According to optB86b-vdW, Be1 Br1 I1 (space group Ima2, #46) (under biaxial strain of -3.6% in the (001) plane, other dimensions fixed) has a theoretical lowest direct band-gap energy E_dir of 4.285 eV. According to DFT (r2SCAN), Ru4GeSi3 (space group R3) (+4.5% biaxial strain in the (11-20) plane) (remark: doubtful: the gap is so narrow that the bands may be crossed or inverted) has a theoretical lowest direct band-gap energy E_dir of 0.075 eV. At the hybrid DFT (HSE06) level, CdHgZnSe3 (space group P3m1) shows a theoretical lowest direct band-gap energy E_dir of 0.886 eV. At the DFT-PBE level, Ga3AlN4 (space group P-43m) (+2% biaxial strain in the (110) plane) shows a theoretical lowest direct band-gap energy E_dir of 1.705 eV. In experiments on Ga3AlN4 (alloy, P63mc), the band gap is 3.95 eV (film, 106 nm, 300 K, spectroscopic ellipsometry). According to GW (G0W0 from LDA), Al3 As1 P2 (space group P3m1, #156) (under +2.25% shear between [1-100] and [11-20]) has a theoretical lowest direct band-gap energy E_dir of 2.885 eV. According to DFT (r2SCAN), Pb2ZrTiO6 (space group P4/mmm) has a theoretical lowest direct band-gap energy E_dir of 2.721 eV. According to HSEsol, O8 Sc1 Ta2 Y1 (space group P2, #3) (under biaxial strain of +0.8% in the (001) plane) has a theoretical lowest direct band-gap energy E_dir of 5.744 eV. According to DFT (r2SCAN), O9 Pb3 Sn1 Ti2 (space group Pm, #6) (under biaxial strain of +0.75% in the (001) plane) has a theoretical lowest direct band-gap energy E_dir of 2.552 eV. At the DFT (LDA) level, ordered Hf0.5Ti0.5SiC2 (space group P3m1, #156) (under biaxial strain of +3% in the (0001) plane) shows a theoretical lowest direct band-gap energy E_dir of 1.075 eV. According to HSE06@PBE, baddeleyite-type NbNO (space group P21/c, #14) (uniaxial [001] strain of +3%) has a theoretical lowest direct band-gap energy E_dir of 3.053 eV. When NbNO (P21/c) is measured, the band gap is 2.1 eV (film). At the PBE+D3(BJ) level, ordered In0.5Ga0.5P0.5As0.5 (space group Pmm2, #25) shows a theoretical lowest direct band-gap energy E_dir of 0.340 eV. According to WC, In3GaO6 (space group R3) has a theoretical lowest direct band-gap energy E_dir of 1.365 eV.